Ca2VNbO6 (P4/mmm) was studied in PBE, where its density equals 4.354 g/cm³, its mean distance to the nearest neighbour equals 2.095 Å, its lattice constant a equals 3.933 Å, its lattice constant c equals 7.889 Å and its mean distance from the V site to its 6 nearest neighbours equals 1.966 Å. SrSnNb2O6 (P4/mmm) was studied in PBEsol, where its density equals 6.239 g/cm³, its mean distance to the nearest neighbour equals 2.172 Å, its lattice constant a equals 4.019 Å, its lattice constant c equals 8.044 Å and its mean distance from the Sr site to its 12 nearest neighbours equals 2.823 Å. Within r²SCAN, antifluorite Be2Si is found to have a density of 2.077 g/cm³, a mean distance to the nearest neighbour of 2.288 Å, a lattice constant a of 5.283 Å and a mean distance from the Si site to its 8 nearest neighbours of 2.288 Å. Within PBEsol, half-Heusler MgPtSb (F-43m) is found to have a density of 9.184 g/cm³, a mean distance to the nearest neighbour of 2.716 Å, a lattice constant a of 6.272 Å and a mean distance from the Mg site to its 4 nearest neighbours of 2.716 Å. Measurements on it find a = 6.263 Å (filled zincblende type). Within PBE, Cs2HBr (P4/mmm) is found to have a density of 3.967 g/cm³, a mean distance to the nearest neighbour of 3.569 Å, a lattice constant a of 4.160 Å, a lattice constant c of 8.389 Å and a mean distance from the H site to its 8 nearest neighbours of 3.523 Å. ScGaO3 (Pnma) was studied in PBE, where its density equals 5.185 g/cm³, its mean distance to the nearest neighbour equals 2.006 Å, its lattice constant a equals 5.381 Å, its lattice constant b equals 7.644 Å, its lattice constant c equals 5.066 Å and its shortest distance from Ga to another atom equals 1.966 Å. Within PBEsol, TmNiAs (F-43m) is found to have a density of 9.341 g/cm³, a mean distance to the nearest neighbour of 2.595 Å, a lattice constant a of 5.992 Å and a mean distance from the As site to its 4 nearest neighbours of 2.595 Å. Within PBE, Ba2PbTiO6 (P4/mmm) is found to have a density of 7.025 g/cm³, a mean distance to the nearest neighbour of 2.207 Å, a lattice constant a of 4.206 Å, a lattice constant c of 8.362 Å and a mean distance from the Ti site to its 6 nearest neighbours of 2.045 Å. La2BiAlO6 (Fm-3m) was studied in PBEsol, where its density equals 7.471 g/cm³, its mean distance to the nearest neighbour equals 2.097 Å, its lattice constant a equals 8.154 Å and its mean distance from the Bi site to its 6 nearest neighbours equals 2.225 Å. Within r²SCAN, Pb2TiNbO6 (P4/mmm) is found to have a density of 8.430 g/cm³, a mean distance to the nearest neighbour of 2.142 Å, a lattice constant a of 4.003 Å, a lattice constant c of 8.003 Å and a mean distance from the Pb site to its 12 nearest neighbours of 2.833 Å. Within PBE+D3(BJ), NbMo2WS8 (P-6m2) is found to have a density of 5.696 g/cm³, a mean distance to the nearest neighbour of 2.417 Å, a lattice constant a of 3.187 Å, a lattice constant c of 24.03 Å and a mean distance from the W site to its 6 nearest neighbours of 2.414 Å. AuAgIn8 (C222) was studied in PBE, where its density equals 7.843 g/cm³, its mean distance to the nearest neighbour equals 2.893 Å, its lattice constant a equals 6.577 Å, its lattice constant b equals 12.05 Å, its lattice constant c equals 6.537 Å and its mean distance from the Ag site to its 8 nearest neighbours equals 2.911 Å. Within PBEsol, Co2NiCu (I4/mmm) is found to have a density of 9.379 g/cm³, a mean distance to the nearest neighbour of 2.426 Å, a lattice constant a of 3.431 Å, a lattice constant c of 7.223 Å and a mean distance from the Cu site to its 12 nearest neighbours of 2.469 Å. K3Cl2Br (I4/mmm) was studied in PBEsol, where its density equals 2.317 g/cm³, its mean distance to the nearest neighbour equals 3.126 Å, its lattice constant a equals 4.495 Å, its lattice constant c equals 19.02 Å and its mean distance from the K site to its 6 nearest neighbours equals 3.176 Å. Within PBE, CdZnSeTe (Pmm2) is found to have a density of 5.392 g/cm³, a mean distance to the nearest neighbour of 2.612 Å, a lattice constant a of 4.339 Å, a lattice constant b of 4.388 Å, a lattice constant c of 6.218 Å and a mean distance from the Zn site to its 4 nearest neighbours of 2.604 Å. KNbO3 (C2/m) was studied in PBE, where its density equals 3.673 g/cm³, its mean distance to the nearest neighbour equals 2.104 Å, its lattice constant a equals 5.306 Å, its lattice constant b equals 9.796 Å, its lattice constant c equals 6.350 Å and its β of the conventional cell equals 99.56 °. In the lab, KNbO3 (orthorhombic, Amm2) shows a density of 4.617 g/cm³. Within r²SCAN, Sr2HfTaO6 (I4/m) is found to have a density of 7.837 g/cm³, a mean distance to the nearest neighbour of 2.154 Å, a lattice constant a of 5.713 Å, a lattice constant c of 8.189 Å and a mean distance from the Ta site to its 6 nearest neighbours of 2.019 Å. NaIn (Pmmn) was studied in PBEsol, where its density equals 4.354 g/cm³, its mean distance to the nearest neighbour equals 3.200 Å, its lattice constant a equals 3.360 Å, its lattice constant b equals 5.264 Å, its lattice constant c equals 5.944 Å and its mean distance from the In site to its 12 nearest neighbours equals 3.338 Å. Experimentally, NaIn (B32, Fd-3m) has a density of 4.7 g/cm³. hcp Pd was studied in PBE, where its density equals 11.49 g/cm³, its mean distance to the nearest neighbour equals 2.766 Å, its lattice constant a equals 2.766 Å, its lattice constant c equals 4.641 Å and its mean distance from the Pd site to its 12 nearest neighbours equals 2.791 Å. In the lab, Pd (cubic, Fm-3m) shows a density of 12.02 g/cm³ (293 K). Within PBEsol, Lu3AlN (Pm-3m) is found to have a density of 9.785 g/cm³, a mean distance to the nearest neighbour of 2.479 Å, a lattice constant a of 4.579 Å and a mean distance from the Lu site to its 2 nearest neighbours of 2.290 Å. MgCoO2 (Pmn21) was studied in PBEsol (remark: not the ground state), where its density equals 3.965 g/cm³, its mean distance to the nearest neighbour equals 1.928 Å, its lattice constant a equals 3.239 Å, its lattice constant b equals 5.476 Å, its lattice constant c equals 5.441 Å and its mean distance from the Co site to its 4 nearest neighbours equals 1.958 Å. Within r²SCAN, InAl3N4 (Cm) is found to have a density of 4.501 g/cm³, a mean distance to the nearest neighbour of 1.917 Å, a lattice constant a of 11.77 Å, a lattice constant b of 3.202 Å, a lattice constant c of 5.574 Å and a β of the conventional cell of 117.8 °. Within PBE, Cd3MgS2Se2 (P3m1) is found to have a density of 4.482 g/cm³, a mean distance to the nearest neighbour of 2.578 Å, a lattice constant a of 4.249 Å, a lattice constant c of 13.83 Å and a mean distance from the Mg site to its 4 nearest neighbours of 2.591 Å. GaN (P63/mmc) was studied in rev-vdW-DF2, where its density equals 4.434 g/cm³, its mean distance to the nearest neighbour equals 1.851 Å, its lattice constant a equals 3.206 Å and its mean distance from the Ga site to its 3 nearest neighbours equals 1.851 Å. In the lab, GaN (wurtzite, P63mc) shows a density of 6.15 g/cm³ (300 K). Within PBE+D3(BJ), SbInSeTe2 (R3m) is found to have a density of 6.530 g/cm³, a mean distance to the nearest neighbour of 2.931 Å, a lattice constant a of 4.183 Å, a lattice constant c of 28.73 Å and a mean distance from the In site to its 6 nearest neighbours of 2.913 Å. Within PBEsol, Al3Ga2PAs4 (R3m) is found to have a density of 4.101 g/cm³, a mean distance to the nearest neighbour of 2.427 Å, a lattice constant a of 3.982 Å, a lattice constant c of 48.74 Å and a mean distance from the Al site to its 4 nearest neighbours of 2.434 Å. Within PBEsol, BaPbSn2Se6 (P4/mmm) is found to have a density of 6.087 g/cm³, a mean distance to the nearest neighbour of 2.826 Å, a lattice constant a of 5.211 Å, a lattice constant c of 10.61 Å and a mean distance from the Se site to its 2 nearest neighbours of 2.658 Å. rock-salt YS was studied in r²SCAN, where its density equals 4.766 g/cm³, its mean distance to the nearest neighbour equals 2.762 Å, its lattice constant a equals 5.524 Å and its mean distance from the S site to its 6 nearest neighbours equals 2.762 Å. Experimentally, it has a density of 4.95 g/cm³ (cubic, theoretical density) and a = 5.466 Å (NaCl type). zinc-blende HgSe (F-43m) was studied in PBEsol, where its density equals 8.021 g/cm³, its mean distance to the nearest neighbour equals 2.659 Å, its lattice constant a equals 6.140 Å and its mean distance from the Hg site to its 4 nearest neighbours equals 2.659 Å. Experimentally, HgSe (F-43m) has a density of 8.266 g/cm³ (tiemannite) and a = 6.085 Å. Within r²SCAN, YLuO3 (Pm-3m) is found to have a density of 7.079 g/cm³, a mean distance to the nearest neighbour of 2.264 Å, a lattice constant a of 4.182 Å and a mean distance from the Lu site to its 6 nearest neighbours of 2.091 Å. anti-K2NiF4-type Ba4Sb2O was studied in PBEsol, where its density equals 5.382 g/cm³, its mean distance to the nearest neighbour equals 3.000 Å, its lattice constant a equals 5.251 Å, its lattice constant c equals 18.10 Å and its mean distance from the Ba site to its first shell of neighbours equals 2.778 Å. As measured, it has a = 5.116, c = 17.946 Å (diffraction). Ag2Se (Cmcm) (started as Pnma) was studied in LDA, where its density equals 7.860 g/cm³, its mean distance to the nearest neighbour equals 2.517 Å, its lattice constant a equals 4.506 Å, its lattice constant b equals 7.791 Å, its lattice constant c equals 7.094 Å and its shortest distance from Ag to another atom equals 2.482 Å. Experimentally, Ag2Se (α, orthorhombic, P212121) has a density of 8.24 g/cm³ (X-ray).